According to rev-vdW-DF2, orthorhombic Ga2 In1 N3 in Imm2 has a calculated VBM–CBM gap of 0.49 eV.

At the PBE+D3(BJ) level, the (11-20) surface of rhombohedral Al4C3 in R-3m (5.0 Å film) shows a calculated VBM–CBM gap of 0.20 eV. Experiment gives bulk Al4C3 (R-3m) a band gap of 2.3 eV (single crystal, optical absorption).

At the RPBE level, the (110) surface of Ga2PAs in Pmc21 (3.4 Å film) shows a calculated VBM–CBM gap of 2.16 eV. In experiments on bulk Ga2PAs (alloy, F-43m), the band gap is 2.0 eV (300 K).

According to r2SCAN, the (11-20) surface of rhombohedral NiAl (nickel monoaluminide) in R-3m (4.1 Å thick film) has a calculated VBM–CBM gap of 0.00 eV. In the lab, bulk NiAl (CsCl structure, Pm-3m) shows a band gap of 0 eV (metallic, no gap).